DFT results

| compound | space group | system | functional | remark | result | measured |
|---|---|---|---|---|---|---|
| triclinic Ba4Ge2N4Br2ICl | P1, triclinic | - | B3LYP | - | computed minimum vertical band gap 4.408 eV | - |
| trigonal YTiTaO6 | P-31c, trigonal | - | rSCAN | - | computed minimum vertical band gap 3.817 eV | - |
| rutile-type PdF2 | - | started as rutile | HSE12s | doubtful | computed minimum vertical band gap 0.788 eV | - |
| chalcopyrite AgInSe2 | I-42d, tetragonal | - | B1WC | - | computed minimum vertical band gap 0.853 eV; median photon energy hν for optical transitions 4.974 eV | band gap = 1.24 eV (chalcopyrite, direct) |
| monoclinic InGaAl8As4P6 | Pm, monoclinic | - | HSE06 hybrid DFT | - | computed minimum vertical band gap 2.075 eV | - |
| chloranil (C6Cl4O2) | - | at 4.5 GPa | DD-PBE0 | - | computed minimum vertical band gap 2.953 eV | - |
| monoclinic ScSb3Se4Te2 | Cm, monoclinic | -3% uniaxial strain along [010], other dimensions held | rev-vdW-DF2 | - | computed minimum vertical band gap 0.419 eV | - |
| trigonal Zr2Hf2PtSe10 | P3m1, trigonal | - | PBEsol0 | - | computed minimum vertical band gap 2.134 eV | - |
| C14H14Cl2N2OZn | P-1 | - | DD-RSH-CAM | - | computed minimum vertical band gap 4.401 eV | - |
| Sn2H2Cl4 | P21/c | at 1.5 GPa | r²SCAN+rVV10 | - | computed minimum vertical band gap 3.551 eV | - |
| trigonal WMoAs2Br2 | P3m1, trigonal | - | HSE06+D3(BJ) | - | computed minimum vertical band gap 1.535 eV | - |
| C46H44N6S2 | P-1 | - | HSE06+D3(BJ) | - | computed minimum vertical band gap 1.265 eV | - |
| CsBrF6 | R-3m | -1.5% uniaxial strain along [0001] | DD-PBE0 | - | computed minimum vertical band gap 7.758 eV | - |
| monoclinic SeO2 | P21, monoclinic | - | DSH | - | computed minimum vertical band gap 5.497 eV | - |
| monoclinic Li4Nb4SO7 | Cm, monoclinic | +1.5% biaxial strain in the (001) plane | r2SCAN meta-GGA | - | computed minimum vertical band gap 1.629 eV | - |
| CdSe | Fm-3m | +0.75% uniaxial strain along [001] | HSE06 hybrid DFT | doubtful | computed minimum vertical band gap 1.737 eV | unstrained CdSe (α, P63mc): band gap = 1.74 eV (298 K) |
| orthorhombic WMoTe4 | Amm2, orthorhombic | - | HSE06 hybrid DFT | - | computed minimum vertical band gap 1.444 eV | - |
| trigonal Al6NP4As | P3m1, trigonal | - | evGW0@r²SCAN | - | computed minimum vertical band gap 1.363 eV | - |
| trigonal Li2SnF6 | P321, trigonal | - | HSE06 hybrid DFT | - | computed minimum vertical band gap 8.017 eV | - |
| MgAg2GeSe4 | I-42m | - | revM06 | - | computed minimum vertical band gap 2.724 eV | - |
| YScInN3 | Imm2 | +1.5% uniaxial strain along [001], other dimensions held | HSE06 hybrid DFT | - | computed minimum vertical band gap 2.625 eV | - |
| tetragonal SrCuSeF | P4/nmm, tetragonal | on the lattice of SrCuSF | HSE06 hybrid DFT | - | computed minimum vertical band gap 3.086 eV | SrCuSeF (P4/nmm): band gap = 2.8 eV (film, UV-vis-NIR optical transmission) |
| C6H6N2O2Te | P-1 | - | DSH | - | computed minimum vertical band gap 4.305 eV | - |
| C14H16Ag2N6O8 | P-1 | - | MS1 | - | computed minimum vertical band gap 3.108 eV | - |